Q: What does optB86b-vdW give for TlInV2O6 (thallium indium vanadium oxide) (space group R-3) (ordering with R-3 symmetry, 100% of pairs unlike) (remark: doubtful: it includes the strain energy of another functional's geometry)?
A: The formation energy is -1.67 eV/atom.

Q: What does DFT-LDA give for CuGaO2 (copper gallium oxide) (space group P3m1) (remark: doubtful: it includes the strain energy of another functional's geometry)?
A: The formation energy is -1.21 eV/atom.

Q: What does DFT (PBE) give for YAgOTe (space group P3m1)?
A: The density of states within about 0.2 eV of the Fermi level is 0.286 states/eV per atom and the mean Fermi velocity is 2.992 10⁵ m/s.

Task: estimate the DFT (PBE) result for MgCdZn2O4 (magnesium cadmium zinc oxide) (space group Cm) (ε_biax = -2% in the (001) plane).
Answer: longest distance from Cd to its first shell of neighbours 2.195 Å and strain normal to the (001) plane 2.192 %

Q: What does DFT (PBEsol) give for NbRu4MoC6 (niobium ruthenium molybdenum carbide) (space group P-6m2) (+3% strain applied along the [0001] axis)?
A: The theoretical band gap is 0.00 eV.

Q: What does HSE06@PBE give for TaNbN2 (tantalum niobium nitride) (space group Imm2) (+3% equibiaxial strain in (001), other strain components zero)?
A: The theoretical band gap is 1.01 eV.

Q: What does DFT (PBEsol) give for rutile TiO2?
A: The theoretical smallest direct gap is 1.830 eV.
Experimentally, it has a smallest direct gap of 3.2 eV (rutile).

Q: What does PET-MAD-S 1.6 (machine-learned potential) give for In4V2O7 (space group P-3m1)?
A: The elastic constant C44 is 9.98 GPa, the Poisson's ratio (Hill average) is 0.367, the longitudinal speed of sound in a polycrystal is 3.442 km/s, the transverse speed of sound in a polycrystal is 1.577 km/s and the elastic Debye temperature is 203.3 K.

Task: estimate the PET-OMAD-S (machine-learned potential) result for TiB (titanium boride) (space group Pnma).
Answer: formation energy -0.89 eV/atom
In experiments on TiB (Pnma), the formation enthalpy is -167.2 kJ/mol (SHS calorimetry).

Task: estimate the r²SCAN+D3(BJ) result for AgCuBr2 (space group P-4m2).
Answer: theoretical smallest direct gap 1.097 eV

Task: estimate the DFT (PBEsol) result for double perovskite ScBa2TaO6 (space group Fm-3m) (ordering with P4/mmm symmetry, 100% of pairs unlike).
Answer: density 7.189 g/cm³, mean distance to the nearest neighbour 2.187 Å and lattice constant a 8.199 Å
When ScBa2TaO6 (Fm-3m) is measured, a = 8.226 Å (powder, synchrotron X-ray diffraction).

Q: What does DFT (PBEsol) give for RhIrO4 (rhodium iridium oxide) (space group Cmmm) (+1.6% strain applied along the [001] axis)?
A: The lattice constant a is 6.265 Å, the lattice constant b is 6.315 Å, the lattice constant c is 3.167 Å, the density is 9.518 g/cm³, the mean distance to the nearest neighbour is 1.944 Å and the shortest distance from Rh to its first shell of neighbours is 1.966 Å.

Q: What does HSE06@PBE give for a 2D form of SnGeSeTe (in-plane uniaxial ε = -0.8%, ⊥ shortest lattice translation) (remark: doubtful: the step to a band edge, which was taken from another method's bands, may not hold here)?
A: The theoretical band gap is 0.92 eV.

Task: estimate the PET-MAD-S 1.6 (machine-learned potential) result for Sn4Cd2Se3Te3 (space group P2/m) (under 4 GPa).
Answer: volume 26.6 Å³/atom

Task: estimate the MS2 result for the Pt-Cd compound PtCd2 (space group Fm-3m).
Answer: formation energy -0.14 eV/atom

Task: estimate the DFT (PBEsol) result for Ga2BAs3 (space group P3m1).
Answer: lattice constant a 3.797 Å, lattice constant c 9.415 Å, density 5.297 g/cm³ and mean distance to the nearest neighbour 2.259 Å

Q: What does r²SCAN+rVV10 give for Al2Ge2O5 (space group P-3m1)?
A: The volume is 10.8 Å³/atom.

Q: What does DFT (PBE) give for Co4B3 (cobalt boride) (space group C2/c)?
A: The density of states within about 0.4 eV of the Fermi level is 0.949 states/eV per atom, the spin polarisation near the Fermi level is -24.55 % and the largest spin moment on one atom is 0.320 μB.

Q: What does r²SCAN+rVV10 give for YLuSi2O7 (space group C2/m) (ε_biax = -1% in the (100) plane)?
A: The mean electron effective mass is 0.50 m_e.

Task: estimate the WC result for LuLa4Sc3Si4 (space group C2/m) (+0.5% uniaxial strain along [001]).
Answer: density of states within about 0.4 eV of the Fermi level 1.096 states/eV per atom

Q: What does revPBE give for ZnNi2O4 (zinc nickel oxide) (space group Fd-3m) (magnetic ordering: ferromagnetic) (remark: doubtful: it includes the strain energy of another functional's geometry)?
A: The formation energy is -0.91 eV/atom.

Q: What does MACE-MPA-0 (machine-learned potential) give for Mg6CdZnO8 (magnesium cadmium zinc oxide) (space group C2/m) (+2.25% strain applied along the [100] axis)?
A: The volume is 10.3 Å³/atom.

Q: What does DFT (PBE) give for Mg3ZnO4 (magnesium zinc oxide) (space group R3m)?
A: The lattice constant a is 3.007 Å, the lattice constant c is 60.24 Å, the density is 4.273 g/cm³, the mean distance to the nearest neighbour is 2.131 Å, the shortest distance from Zn to its first shell of neighbours is 2.152 Å and the longest distance from Zn to its first shell of neighbours is 2.162 Å.

Task: estimate the DFT (PBEsol) result for Co5Pd (space group Amm2).
Answer: net magnetic moment 1.45 μB/atom